Calculated properties

evGW0@r2SCAN predicts that a neutral S vacancy (site 1 of 2) in ZrS2I2 (P-1) (30-atom cell) has a calculated widest band gap in the vicinity of the Fermi level of 2.653 eV and a calculated highest occupied to lowest unoccupied eigenvalue gap of 2.653 eV.
r2SCAN0 predicts that InAl2As2Sb (P3m1) has a calculated widest band gap in the vicinity of the Fermi level of 0.993 eV and a calculated highest occupied to lowest unoccupied eigenvalue gap of 0.993 eV.
DD-r2SCANH predicts that a neutral N vacancy (next to 1 Al, 2 Ga and 1 Y) in YGaAl2N4 (Pm) (32-atom cell) (remark: doubtful) has a calculated widest band gap in the vicinity of the Fermi level of 1.388 eV.
PBEsol gives W replacing Ti (W(Ti)) in baddeleyite TiO₂ (1 in 8) (remark: doubtful: the moment doesn't fit the electron count, so bands are partly filled on this k-mesh) a calculated widest band gap in the vicinity of the Fermi level of 2.058 eV and a calculated highest occupied to lowest unoccupied eigenvalue gap of 0.000 eV. When undoped TiO2 (anatase, I41/amd) is measured, the band gap is 3.21 eV (powder, UV-vis diffuse reflectance).
LDA predicts that Pb replacing In (Pb(In)) in InGa₂AlP₄ (Pm, monoclinic) (1 in 4) has a calculated widest band gap in the vicinity of the Fermi level of 0.646 eV and a calculated highest occupied to lowest unoccupied eigenvalue gap of 0.000 eV.
TASK gives a neutral native In interstitial (Inᵢ) in InGa₂P₃ (C2, monoclinic) (36-atom cell) a calculated widest band gap in the vicinity of the Fermi level of 1.208 eV and a calculated highest occupied to lowest unoccupied eigenvalue gap of 0.000 eV.
vdW-DF predicts that zircon-type LuVO₄ (I4₁/amd, tetragonal) has a calculated widest band gap in the vicinity of the Fermi level of 2.978 eV and a calculated highest occupied to lowest unoccupied eigenvalue gap of 2.978 eV. In experiments on it, the band gap is 3.76 eV (optical absorption).
HSE06 predicts that Ge replacing P (Ge(P)) (site 2 of 4) in Ga₆AlP₄As₃ (Imm2, orthorhombic) (1 in 8) has a calculated widest band gap in the vicinity of the Fermi level of 1.488 eV and a calculated highest occupied to lowest unoccupied eigenvalue gap of 0.000 eV.
HISS predicts that Si replacing P (Si(P)) (site 3 of 4) in Ga₄Al₃P₇ (I-4m2, tetragonal) (14.3% Si) (remark: doubtful) has a calculated widest band gap in the vicinity of the Fermi level of 0.432 eV, a net spin magnetisation per cell of 0.333 Bohr magnetons and a maximum site-projected spin moment of 0.158 Bohr magnetons.
r²SCAN gives Hg₂Zn₅Se₂Te₅ (P1, triclinic) a calculated widest band gap in the vicinity of the Fermi level of 0.696 eV and a calculated highest occupied to lowest unoccupied eigenvalue gap of 0.696 eV.
HSE06 predicts that Sc replacing Ca (Sc(Ca)) in CaCdPH (P6₃mc, hexagonal) (1 in 8) has a calculated widest band gap in the vicinity of the Fermi level of 1.559 eV and a calculated highest occupied to lowest unoccupied eigenvalue gap of 0.000 eV.
HSE06 gives Ga substituting for Ge (next to 1 Ge and 3 Si) in GeSi2 (Amm2) (1 in 12) a calculated widest band gap in the vicinity of the Fermi level of 0.389 eV and a calculated highest occupied to lowest unoccupied eigenvalue gap of 0.000 eV.
PBE0 gives LaTaN₂O (Pmc2₁, orthorhombic) a calculated widest band gap in the vicinity of the Fermi level of 2.679 eV and a calculated highest occupied to lowest unoccupied eigenvalue gap of 2.679 eV. Experimentally, LaTaN2O (phase not stated) has an optical gap of 2.0 eV (powder, diffuse reflectance onset).
HSE06 predicts that Li replacing Bi (Li(Bi)) (site 2 of 2) in BiTaO₄ (P-1, triclinic) (1 in 4) has a calculated widest band gap in the vicinity of the Fermi level of 2.168 eV and a calculated highest occupied to lowest unoccupied eigenvalue gap of 1.807 eV. Experimentally, undoped BiTaO4 (P-1) has a band gap of 2.77 eV (powder, UV-visible diffuse reflectance).
r2SCAN+rVV10 predicts that Mo₄SSe₂Te₅ (P3m1, trigonal) has a calculated widest band gap in the vicinity of the Fermi level of 0.205 eV and a calculated highest occupied to lowest unoccupied eigenvalue gap of 0.205 eV.
TASK predicts that a neutral S antisite on the Se site (S(Se)) (next to 2 Hf and 1 Zr) in a sheet of Hf₂ZrS₂Se₄ (27-atom cell) has a calculated widest band gap in the vicinity of the Fermi level of 1.593 eV and a calculated highest occupied to lowest unoccupied eigenvalue gap of 1.593 eV.
evGW0@r2SCAN predicts that K₂SiAs₂ (Ibam, orthorhombic) has a calculated widest band gap in the vicinity of the Fermi level of 1.952 eV and a calculated highest occupied to lowest unoccupied eigenvalue gap of 1.952 eV.
r²SCAN gives Pb₇S₂Se₃Te₂ (P-1, triclinic) a calculated widest band gap in the vicinity of the Fermi level of 0.768 eV and a calculated highest occupied to lowest unoccupied eigenvalue gap of 0.768 eV.
HSE06 predicts that Ti replacing vanadium (Ti(V)) (5-fold site) in Ba₂V₂O₇ (P-1, triclinic) (1 in 8) has a calculated widest band gap in the vicinity of the Fermi level of 2.348 eV, a calculated highest occupied to lowest unoccupied eigenvalue gap of 2.348 eV, a net spin magnetisation per cell of 1 Bohr magnetons and a maximum site-projected spin moment of 0.765 Bohr magnetons.
r2SCANh gives Ga₃AlN₂P₂ (Amm2, orthorhombic) a calculated widest band gap in the vicinity of the Fermi level of 0.418 eV and a calculated highest occupied to lowest unoccupied eigenvalue gap of 0.418 eV.
r2SCAN+rVV10 gives Mn replacing B (Mn(B)) in Mg₃BN₃ (P6₃/mmc, hexagonal) (1 in 6) a calculated widest band gap in the vicinity of the Fermi level of 0.858 eV and a calculated highest occupied to lowest unoccupied eigenvalue gap of 0.858 eV.
PBEsol predicts that a neutral N monovacancy (V(N)) (site 3 of 4) in In₃AlN₄ (Pmn2₁, orthorhombic) (32-atom cell) has a calculated widest band gap in the vicinity of the Fermi level of 0.624 eV and a calculated highest occupied to lowest unoccupied eigenvalue gap of 0.000 eV.
TASK predicts that a neutral Se antisite on the Te site (Se(Te)) (site 4 of 4) in In₃Ga₅Te₄Se₄ (Pm, monoclinic) (32-atom cell) has a calculated widest band gap in the vicinity of the Fermi level of 1.519 eV and a calculated highest occupied to lowest unoccupied eigenvalue gap of 1.519 eV.
HSE06 gives LiBaBO3 (P21/c) a calculated widest band gap in the vicinity of the Fermi level of 6.120 eV and a calculated highest occupied to lowest unoccupied eigenvalue gap of 6.120 eV.
DD-PBE0 predicts that a neutral Sr interstitial in BaSrAl4O8 (P-31m) (42-atom cell) has a calculated widest band gap in the vicinity of the Fermi level of 6.159 eV and a calculated highest occupied to lowest unoccupied eigenvalue gap of 1.633 eV.
HSE06+D3(BJ) gives Se substituting for S in LuSBr (Pmmn) (1 in 8) a calculated widest band gap in the vicinity of the Fermi level of 3.724 eV and a calculated highest occupied to lowest unoccupied eigenvalue gap of 3.724 eV.
HSE06 gives W2SSe3 (P3m1) a calculated widest band gap in the vicinity of the Fermi level of 1.265 eV and a calculated highest occupied to lowest unoccupied eigenvalue gap of 1.265 eV.
DD-r2SCANH gives Sc replacing Ga (Sc(Ga)) in rhombohedral LaGaO₃ (1 in 6) a calculated widest band gap in the vicinity of the Fermi level of 6.462 eV and a calculated highest occupied to lowest unoccupied eigenvalue gap of 6.462 eV. Measurements on undoped LaGaO3 (orthorhombic perovskite, Pnma) find a band gap of 4.4 eV.
HSE06 gives a neutral Br interstitial in KNaTeBr6 (P312) (27-atom cell) (remark: doubtful) a calculated widest band gap in the vicinity of the Fermi level of 1.871 eV.
HSE12 predicts that Ga₇P₄As₂Sb (Cm, monoclinic) has a calculated widest band gap in the vicinity of the Fermi level of 0.842 eV and a calculated highest occupied to lowest unoccupied eigenvalue gap of 0.842 eV.
PBEsol predicts that neutral antisite Cu on the B sublattice (site 2 of 4) in triclinic B4CuLi6O10 (P1) (42-atom supercell) (remark: doubtful) has a calculated widest band gap in the vicinity of the Fermi level of 2.387 eV and a calculated highest occupied to lowest unoccupied eigenvalue gap of 0.315 eV.
PBE0 gives Se substituting for Br (site 1 of 2) in Li2BrI (Cm) (1 in 12) a calculated widest band gap in the vicinity of the Fermi level of 3.355 eV, a calculated highest occupied to lowest unoccupied eigenvalue gap of 2.400 eV, a net spin magnetisation per cell of 1 Bohr magnetons and a maximum site-projected spin moment of 0.575 Bohr magnetons.